Calculated properties

* zirconium ruthenium silicide ZrRu$_{2}$Si [Fm$\bar{3}$m], uniaxially strained by -3% along [001]: LC-ωPBE computed band gap 4.80 eV
* Mg2Zn3Se5 [R3m]: HSE06 computed band gap 2.67 eV
* ZrTiSnS6 [P3m1], +2% uniaxial strain along [11-20], other dimensions held: TPSSh computed band gap 1.07 eV
* Cs$_{4}$Au$_{2}$SbAs [Amm2]: LDA computed band gap 0.80 eV
* silver scandium fluoride Ag$_{2}$ScF$_{5}$ [Immm], under an applied pressure of 1.5 GPa: HSE06 computed band gap 3.47 eV
* In$_{4}$AlP$_{4}$Sb [R3m], at the lattice parameters of In$_{4}$AlAs$_{4}$Sb: r2SCAN computed band gap 0.18 eV
* chalcopyrite CuInS2 [I-42d]: HSE06 computed band gap 1.25 eV; vs experimental value: band gap = 1.5 eV (optical absorption and thermoreflectance)
* AgCoS2 [C2/m]: HSE06 computed band gap 1.31 eV